Computed values

At the HSE06 level, K1 Na1 Po1 in P4/nmm shows a theoretical density of 3.976 g/cc, an avg. NN distance rNN of 3.354 angstrom, an a-axis length of 5.156 angstrom, a lattice constant c of 8.516 angstrom and a mean bond length between the K site and its 9 nearest neighbours of 3.834 angstrom.
At the HSE06 level, B6 Mo2 Sc1 in P6/mmm shows a minimum optical phonon frequency ω_min at the Γ point (imaginary modes negative) of -108.0 cm⁻¹.
According to r2SCAN, Ge1 O1 Sr3 in Pnma (at a pressure of 6 GPa) has an a-axis length of 6.909 angstrom, a lattice constant b of 9.796 angstrom, a lattice constant c of 6.939 angstrom, a theoretical density of 4.971 g/cc, an avg. NN distance rNN of 2.601 angstrom and a min. Ge–1NN distance of 3.095 angstrom. In the lab, Ge1 O1 Sr3 (Pnma) shows a = 7.133, b = 10.097, c = 7.145 Å (diffraction, on the paper's own axes).
According to SevenNet-l3i5 (machine-learned potential), Mn1 Ru5 Sn6 in C2/m has an incompressibility of 125 GPa.
At the r2SCAN level, UFeAl in P-62m (remark: doubtful) shows a mean atomic volume of 17 Å³ per atom.
At the SevenNet-0 (machine-learned potential) level, Ga2 S7 Si2 in C2/m shows a mean atomic volume of 23 Å³ per atom.
At the PBEsol level, Pb1 Sb2 Sr2 in Cmc21 shows a theoretical density of 6.070 g/cc, an avg. NN distance rNN of 3.131 angstrom, an a-axis length of 4.686 angstrom, a lattice constant b of 20.66 angstrom, a lattice constant c of 7.075 angstrom and a mean bond length between the Pb site and its 4 nearest neighbours of 3.110 angstrom.
According to PBEsol, Al5P2AsSb2 in R3m (R3m order with 21% unlike pairs) has a mean atomic volume of 24 Å³ per atom.